DFT results

LDA predicts that InAlO3 (Pm-3m) (P = 2 GPa) has an average volume per atom of 9.5 A^3/atom.

MACE-MPA-0 (machine-learned potential) gives ScGeSbTe4 (Cmme) an average volume per atom of 30.6 A^3/atom.

GGA-PBEsol predicts that L12 Pt3In (Pm-3m) has an average volume per atom of 15.9 A^3/atom. Experimentally, Pt3In (Pm-3m) has a volume of 15.86 Å³/atom (diffraction).

SevenNet-0+D3(BJ) (machine-learned potential) predicts that hafnium germanate (Pc) has an average volume per atom of 10.5 A^3/atom. As measured, HfGeO4 (I41/a) has a volume of 10.34 Å³/atom (diffraction).

vdW-DF-cx predicts that lead selenide (P63/mmc) has an average volume per atom of 29.7 A^3/atom. Measurements on PbSe (Fm-3m) find a volume of 28.45 Å³/atom (120 K, diffraction).

SevenNet-0 (machine-learned potential) gives K2YAuCl6 (Fm-3m) an average volume per atom of 30.9 A^3/atom.

PBE+D4 predicts that AlBAs2 (Amm2) has an average volume per atom of 20.2 A^3/atom.

r²SCAN gives NbRu2Al (Fm-3m) (at 4.5 GPa) an average volume per atom of 14.3 A^3/atom. Experiment gives NbRu2Al (Fm-3m) at ambient pressure a volume of 14.43 Å³/atom (diffraction).

MACE-MPA-0 (machine-learned potential) gives ordered ZnSe0.5Te0.5 (R-3m) an average volume per atom of 21.5 A^3/atom.

GGA-PBEsol predicts that B3AlN2P2 (P3m1) has an average volume per atom of 10.1 A^3/atom.

AM05 gives Ta2NbCN2 (Amm2) an average volume per atom of 11.5 A^3/atom.

PET-MAD-S 1.6 (machine-learned potential) predicts that Hf2S3O (P21) (biaxial ε_∥ = +2.4%, (001) plane) has an average volume per atom of 19.3 A^3/atom.

GGA-PBEsol gives HfCr3N4 (Pm-3m) (remark: not the ground state) an average volume per atom of 9.5 A^3/atom.

r²SCAN gives Ge11C (P3m1) (-0.8% biaxial strain in the (0001) plane) an average volume per atom of 20.8 A^3/atom.

r²SCAN gives Pb2AlTaO6 (P4/mmm) an average volume per atom of 12.2 A^3/atom.

MACE-MPA-0 (machine-learned potential) predicts that Ru3PtNi3Ge4 (P3m1) (biaxial ε_∥ = -2.25%, (0001) plane) has an average volume per atom of 14.0 A^3/atom.

GGA-PBEsol predicts that ordered RuGe0.25Si0.75 (R3) (biaxial ε_∥ = +2.4%, (11-20) plane) has an average volume per atom of 13.6 A^3/atom.

rSCAN predicts that ordered Sn0.1Si0.4Ge0.5 (I-4) has an average volume per atom of 22.7 A^3/atom.

PET-MAD-S 1.6 (machine-learned potential) gives galena (lead sulfide) (+2.4% uniaxial deformation along [111]) an average volume per atom of 26.9 A^3/atom. In experiments on unstrained PbS (Fm-3m), the volume is 26.06 Å³/atom (250 K, diffraction).

GGA-PBEsol gives CoTiCu2 (Pmmm) an average volume per atom of 11.9 A^3/atom.

r²SCAN predicts that SrAl2HfO6 (R32) (P = 3 GPa) has an average volume per atom of 10.0 A^3/atom.

GGA-PBEsol gives Sc3AlN4 (R-3m) an average volume per atom of 10.5 A^3/atom.

GGA-PBE gives Fe2CoNi (P2/m) (biaxial ε_∥ = -1.6%, (100) plane) an average volume per atom of 11.2 A^3/atom.

GFN1-xTB (tight binding) gives NbW2MoSe8 (P-6m2) (-4.5% biaxial strain in the (0001) plane) an average volume per atom of 17.4 A^3/atom.